Computed values

DFT (PBE) run on GaAlSb2 [P-4m2], -3% biaxial strain in the (001) plane finished: out-of-plane strain normal to (001) = 2.650 %
PET-OMat-S (machine-learned potential) run on ZrCo6Ge3Si3 [P-6m2] finished: formation enthalpy = -0.43 eV per atom
DFT (PBE) run on fluorite-type Ga2Pt [Fm-3m] finished: mean atomic volume = 18.1 Å^3/atom [observed: volume 17.21 Å³/atom (diffraction)]
HSE03 run on GaLu2O6Sc [P-6m2] finished: calculated minimum direct band gap = 4.538 eV
rigid-ion Morse (force field) run on cubic BaZrO3 [Pm-3m], -0.8% uniaxial strain along [111] finished: E_strain = 0.640 meV/atom, uniaxial stress σ (positive in tension) = -1.728 GPa
DFT (r2SCAN) run on GeIn2O7Si [Cm], biaxially strained by +3% in the (001) plane, cell otherwise fixed finished: electron band mass = 0.30 m₀
HSE06@PBE run on GeO4Si [Cmmm], strained +3% in shear between [001] and [010] finished: calculated minimum direct band gap = 4.614 eV
PET-MAD-S 1.6 (machine-learned potential) run on Cd4HgTe5 [P3m1] finished: lowest ω_opt(Γ) (< 0 if imaginary) = 11.00 cm⁻¹
EAM (force field) run on Fe2CoNi [P4/mmm] finished: bulk modulus B = 157 GPa
revTPSS run on AgAl4IrNi2 [P4/mmm] finished: electronic density of states near the Fermi level (within about 0.2 eV) = 0.422 states/eV per atom
PET-OMat-S (machine-learned potential) run on NiO8P2Sn [C2/m] finished: polycrystalline shear modulus in the Voigt-Reuss-Hill approximation = 59.46 GPa, VRH Young's modulus = 144.5 GPa, Poisson's ratio from the Hill-averaged bulk and shear moduli = 0.215, polycrystalline longitudinal sound velocity = 6.133 km s⁻¹, polycrystalline transverse sound velocity = 3.696 km s⁻¹, θD from the mean sound velocity = 536.3 K
PW91 run on Cd7S6Se [R3m], -0.5% biaxial strain in the (0001) plane finished: hole conductivity effective mass (directional harmonic mean) = 0.384 m₀, E_strain = 0.387 meV/atom, direction-averaged in-plane stress σip (positive for tension) = -0.451 GPa
DFT (PBE) run on Al2InN4Sc [Aem2] finished: formation enthalpy = -0.99 eV per atom
HSE03 run on ZnInAlO4 [Imma] finished: calculated band-gap energy = 3.61 eV
PET-OMAD-S (machine-learned potential) run on Ga-I, biaxially strained by -4.5% in the (001) plane, cell otherwise fixed finished: lowest ω_opt(Γ) (< 0 if imaginary) = 93.78 cm⁻¹
DFT (PBE) run on h-MgO, under biaxial strain of -1.6% in the (11-20) plane finished: unit-cell edge length a = 3.491 Å, c = 4.163 Å, ρ = 2.997 g/cm3, average nearest-neighbor distance = 2.031 Å, minimum first-shell distance around Mg = 2.031 Å, maximum first-shell bond length around magnesium = 2.081 Å [observed: unstrained MgO (Fm-3m): density 3570 kg/m³ (323 to 373 K)]
PBEsol+D3(BJ) run on Al5Cu3Zn2 [Cm], +2.4% axial strain in the [001] direction finished: electronic density of states near the Fermi level (within about 0.2 eV) = 0.291 states/eV per atom
PET-OMat-S (machine-learned potential) run on NiSi4Ti2W [Pm], under biaxial strain of +2.4% in the (001) plane finished: mean atomic volume = 14.1 Å^3/atom
HSEsol run on cubic O3PbZr finished: calculated minimum direct band gap = 3.403 eV
PET-MAD-S 1.6 (machine-learned potential) run on hcp Li [P63/mmc], +2% axial strain in the [11-20] direction finished: E_strain = 0.481 meV/atom, uniaxial stress σ (positive in tension) = 0.353 GPa
DFT (r2SCAN) run on CaCr4O12Sr3 [Pm] finished: magnetization M = 0.00 μB per atom
PET-OMat-S (machine-learned potential) run on Ga3In3O12W [R3], under biaxial strain of -2% in the (0001) plane finished: E_strain = 4.636 meV/atom, direction-averaged in-plane stress σip (positive for tension) = -3.251 GPa
DFT (PBEsol) run on MoSi8Ti3 [C222], under biaxial strain of +1% in the (001) plane finished: electronic density of states near the Fermi level (within about 0.4 eV) = 0.320 states/eV per atom, E_strain = 2.765 meV/atom, direction-averaged in-plane stress σip (positive for tension) = 3.511 GPa
SCAN run on Hf2N4TaTi [P2/m] (remark: doubtful: it includes the strain energy of another functional's geometry) finished: formation enthalpy = -1.71 eV per atom
PBE+U run on As3Mn2O10 [P21/m] finished: mean atomic volume = 14.0 Å^3/atom
r2SCAN+rVV10 run on In2N7Sc5 [C2/m] finished: calculated band-gap energy = 1.38 eV
RPBE run on CrN5Ti3Zr [I4mm] (remark: doubtful: it includes the strain energy of another functional's geometry) finished: formation enthalpy = -1.48 eV per atom
PBE0 run on Al4CdO8Zn [F-43m] finished: calculated minimum direct band gap = 5.742 eV
DFT (PBE) run on CdZnSSe [P3m1], -0.5% biaxial strain in the (0001) plane (remark: without LO-TO splitting) finished: maximum zone-center phonon frequency (no LO-TO splitting) = 282 cm⁻¹
DFT (PBEsol) run on Mo3Te3Tl [P63/m], -1.6% axial strain in the [0001] direction finished: strain averaged over the two transverse directions = 0.605 %
DFT (r2SCAN) run on Fe2O6Te [P42/mnm] finished: magnetization M = 0.00 μB per atom
DFT (PBEsol) run on Nb3Pb2Ta3 [R32], biaxially strained by +2.4% in the (0001) plane, cell otherwise fixed finished: calculated band-gap energy = 0.00 eV